DFT results

Task: estimate the RPA result for alpha-BeH2 (Ibam) (on the r2SCAN structure).
Answer: formation energy from the elements -0.1 eV atom⁻¹
When BeH2 (phase not stated) is measured, the formation enthalpy is -0.06581 eV/atom (298 K).

Task: estimate the vdW-DF-cx result for tetragonal scheelite bismuth vanadium tetraoxide (I4$_1$/a).
Answer: formation energy from the elements -2.1 eV atom⁻¹

Q: What does vdW-DF-cx give for karrooite (magnesium dititanate)?
A: The formation energy from the elements is -3.1 eV atom⁻¹.
In experiments on it, the formation enthalpy is -2509 kJ/mol (298 K, NIST-JANAF thermochemical tables).

Task: estimate the HISS result for vaesite (nickel disulphide) (structure from r2SCAN relaxation).
Answer: calculated energy band gap 3.1 eV
Measurements on it find a band gap of 0.27 eV (vaesite, 300 K, approximate value).

Q: What does vdW-DF-cx give for scheelite-type BaMoO4 (I41/a)?
A: The a is 5.585 Å and the unit-cell parameter c is 12.694 Å.
As measured, it has a = 5.572, c = 12.8 Å (tetragonal, ball-milled 5 h at 500 rpm, 24 nm crystallites, powder XRD).

Task: estimate the r2SCANh result for wittichenite BiCu$_3$S$_3$ (remark: the highest polar mode's).
Answer: zone-center TO phonon frequency 345 cm^-1

Q: What does RPBE give for grossular (Ca$_3$Al$_2$Si$_3$O$_{12}$)?
A: The atomic volume is 11 Å³ per atom.
Measurements on it find a volume of 10.40 Å³/atom (298 K, diffraction).

Q: What does vdW-DF-cx give for scheelite lithium yttrium tetrafluoride?
A: The bulk modulus B$_0$ is 82 GPa.
In experiments on LiYF4 (I41/a), the bulk modulus is 81 GPa.

Q: What does PBEsol, harmonic, on the crystal relaxed again in that give for xenotime terbium(III) phosphate (remark: without LO-TO splitting)?
A: The highest Γ-point phonon frequency is 1035 cm^-1.
As measured, TbPO4 (I41/amd) has a highest zone-centre phonon of 1049 cm⁻¹ (zircon, single crystal, 298 K, highest Raman-active mode, B1g internal; 11 of 12 expected Raman modes observed, polarized Raman).

Q: What does RPBE give for Ca$_4$PrO(BO$_3$)$_3$ (PrCOB) (Cm)?
A: The high-frequency dielectric constant is 3.15.

Q: What does HSE06 give for pyrite-type zinc disulfide?
A: The a is 5.963 Å.
As measured, ZnS2 (Pa-3) has a = 5.954 Å (pyrite, synthesized under high pressure).

Q: What does PBE+D3 give for Cs2Ba3(P2O7)2 (P212121)?
A: The a is 9.011 Å, the b is 9.670 Å and the unit-cell parameter c is 18.809 Å.
Experiment gives it a = 9.017, b = 9.606, c = 18.689 Å (296 K, diffraction, on the paper's own axes).

Q: What does PBEsol give for defect stannite HgIn$_2$Te$_4$?
A: The elastic stiffness coefficient c$_{33}$ is 38.3 GPa, the elastic stiffness coefficient c$_{44}$ is 18.4 GPa and the elastic stiffness coefficient c$_{66}$ is 24.7 GPa.
When it is measured, the C33 is 44.7 GPa (defect stannite, single crystal, 77 K, ultrasonic), the C44 is 21.4 GPa (defect stannite, single crystal, 77 K, ultrasonic) and the C66 is 24.1 GPa (defect stannite, single crystal, 77 K or room temperature, ultrasonic pulse superposition).

Q: What does r2SCAN+D3 give for orthorhombic calcium zirconium trioxide?
A: The calculated energy band gap is 4.6 eV.

Task: estimate the r²SCAN result for PbTaSe$_2$ (P$\bar{6}$m2).
Answer: crystal cohesive energy 4.72 eV atom⁻¹

Task: estimate the r²SCAN result for Ag$_2$MoO$_4$ (silver orthomolybdate) (Fd$\bar{3}$m).
Answer: atomic volume 14 Å³ per atom
Experiment gives it a volume of 14.45 Å³/atom (298 K, diffraction).